First-principles data

GGA-PBEsol run on tetragonal VAuAg2S4 in No. 121 finished: atomic volume = 21.0 A^3/atom
r²SCAN run on rhombohedral Tc2RbCsF12 in No. 166 finished: atomic volume = 17.0 A^3/atom
SevenNet-l3i5 (machine-learned potential) run on orthorhombic Bi4Au4O4SeS3 in No. 44 finished: atomic volume = 18.9 A^3/atom
r²SCAN+rVV10 run on monoclinic Al2InAs2Sb in No. 8 finished: atomic volume = 26.4 A^3/atom
PET-OMAD-S (machine-learned potential) run on Y3Sc3RhPbSi in P-6 finished: atomic volume = 23.1 A^3/atom
WC run on rhombohedral ZnNiBa2 in No. 160 finished: atomic volume = 31.9 A^3/atom
GGA-PBEsol run on tetragonal Ga2IrRuSr in No. 119 finished: atomic volume = 18.7 A^3/atom
MACE-MPA-0 (machine-learned potential) run on TiCoGa2 in Cmcm finished: atomic volume = 14.1 A^3/atom
GGA-PBEsol run on EuRh2Ge2 in I4/mmm finished: atomic volume = 17.8 A^3/atom
MS-B86bl run on A15 Ta finished: atomic volume = 18.2 A^3/atom [experiment: Ta (P-421m): volume = 18.41 Å³/atom (diffraction)]
HSE run on orthorhombic Rb2IBrF2 in No. 63 finished: atomic volume = 29.5 A^3/atom
r²SCAN-L run on L12 TiAl3 in Pm-3m finished: atomic volume = 15.3 A^3/atom
MACE-MPA-0 (machine-learned potential) run on cubic Sn2Rh in No. 225 finished: atomic volume = 21.7 A^3/atom [experiment: Sn2Rh (I4/mcm): volume = 19.25 Å³/atom (diffraction)]
BEEF-vdW run on monoclinic Al3CuNiPdZrHf2 in No. 6 finished: atomic volume = 16.8 A^3/atom
GGA-PBEsol run on triclinic ZnAgPSO3 in No. 1 finished: atomic volume = 15.7 A^3/atom
revTPSS run on tetragonal In2Sb4O8BrCl in No. 139 finished: atomic volume = 15.3 A^3/atom
GGA-PBEsol run on tetragonal FeMnTi2 in No. 123 finished: atomic volume = 12.6 A^3/atom
r²SCAN run on monoclinic Cd4Al2Fe in No. 12 finished: atomic volume = 18.8 A^3/atom
PET-OMat-S (machine-learned potential) run on rhombohedral Zr3N4 in No. 166 finished: atomic volume = 12.4 A^3/atom [experiment: Zr3N4 (I-43d): volume = 10.94 Å³/atom (diffraction)]
SevenNet-0 (machine-learned potential) run on orthorhombic PbO2 in No. 62 finished: atomic volume = 14.1 A^3/atom [experiment: PbO2 (P42/mnm): volume = 13.88 Å³/atom (diffraction)]
r²SCAN run on rutile GeO2 finished: atomic volume = 9.3 A^3/atom [experiment: volume = 9.22 Å³/atom (diffraction)]
MS1 run on orthorhombic Zn2CdS3 in No. 36 finished: atomic volume = 21.6 A^3/atom
MACE-MPA-0 (machine-learned potential) run on hexagonal Al5Si in No. 189 finished: atomic volume = 15.9 A^3/atom
SevenNet-l3i5 (machine-learned potential) run on rock-salt ZrN finished: atomic volume = 12.3 A^3/atom [experiment: volume = 11.99 Å³/atom (diffraction)]
r²SCAN run on RhPtPd4 in C2/m finished: atomic volume = 14.8 A^3/atom
EAM (force field) run on trigonal MoTa5 in No. 164 finished: atomic volume = 17.5 A^3/atom
PET-MAD-S 1.6 (machine-learned potential) run on Ti2TaMoC3 in P-1 finished: atomic volume = 11.8 A^3/atom
r²SCAN run on monoclinic Zn4HgS2Se3 in No. 8 finished: atomic volume = 22.7 A^3/atom
MS2 run on hexagonal SnPdSc in No. 189 finished: atomic volume = 19.2 A^3/atom
PET-OMat-S (machine-learned potential) run on HfNb2N in P4/nmm finished: atomic volume = 15.3 A^3/atom
GGA-PBEsol run on KLiO in Cmce finished: atomic volume = 14.5 A^3/atom
HSE run on monoclinic HgCd2C3N6 in No. 12 finished: atomic volume = 13.7 A^3/atom